Within rev-vdW-DF2, lead titanium chloride (PbTiCl6) [R3, No. 146] (+3% biaxial strain in the (0001) plane) is found to have a lattice constant a of 7.001 Å, a density of 3.391 g/cm³, a mean distance to the nearest neighbour of 2.422 Å, a shortest distance from Cl to its first shell of neighbours of 2.331 Å, a longest distance from Cl to its first shell of neighbours of 2.399 Å and a strain normal to the (0001) plane of -1.857 %. Within PBE+U, lithium chromium tungsten oxide (LiCrW2O8) [C2/c, No. 15] is found to have a lattice constant a of 9.382 Å, a lattice constant b of 11.48 Å, a lattice constant c of 5.020 Å and a β of the conventional cell of 91.20 °. Within PBEsol, Cu2SeSO8 [Amm2, No. 38] (-2% biaxial strain in the (001) plane) is found to have a lattice constant a of 6.350 Å, a lattice constant b of 5.277 Å, a lattice constant c of 8.013 Å, a density of 4.529 g/cm³, a mean distance to the nearest neighbour of 1.639 Å and a shortest distance from Se to its first shell of neighbours of 1.653 Å. Within PBE, Mg2ZnO3 [Immm] is found to have a lattice constant a of 3.029 Å, a lattice constant b of 4.275 Å, a lattice constant c of 9.073 Å, a density of 4.580 g/cm³ and a mean distance to the nearest neighbour of 2.122 Å. Within PBEsol, InBP2 [R3m, No. 160] (at 4.5 GPa) is found to have a lattice constant a of 3.538 Å, a lattice constant c of 18.75 Å, a density of 4.597 g/cm³ and a mean distance to the nearest neighbour of 2.092 Å. Within PBE, copper indium gallium oxide (Cu4InGa3O8) [P-3m1, No. 164] (+1.5% biaxial strain in the (0001) plane) is found to have a lattice constant a of 3.150 Å, a lattice constant c of 23.11 Å, a density of 5.904 g/cm³, a mean distance to the nearest neighbour of 1.920 Å, a shortest distance from Cu to its first shell of neighbours of 1.862 Å and a longest distance from Cu to its first shell of neighbours of 1.865 Å. Within PBEsol, InAlPAs [R3m, No. 160] is found to have a lattice constant a of 4.087 Å, a lattice constant c of 19.96 Å, a density of 4.273 g/cm³ and a mean distance to the nearest neighbour of 2.430 Å. palladium sulfide (PdS2) [Pbca, No. 61] (-2.4% biaxial strain in the (001) plane) was studied in PBE+D3(BJ), where its lattice constant a equals 5.378 Å, its lattice constant b equals 5.442 Å, its lattice constant c equals 7.475 Å, its density equals 5.178 g/cm³, its mean distance to the nearest neighbour equals 2.155 Å and its shortest distance from Pd to its first shell of neighbours equals 2.303 Å. Measurements on PdS2 (Pbca) find a = 5.46, b = 5.541, c = 7.531 Å (powder, on the paper's own axes). Measurements on unstrained PdS2 (Pbca) find a density of 4.75 g/cm³.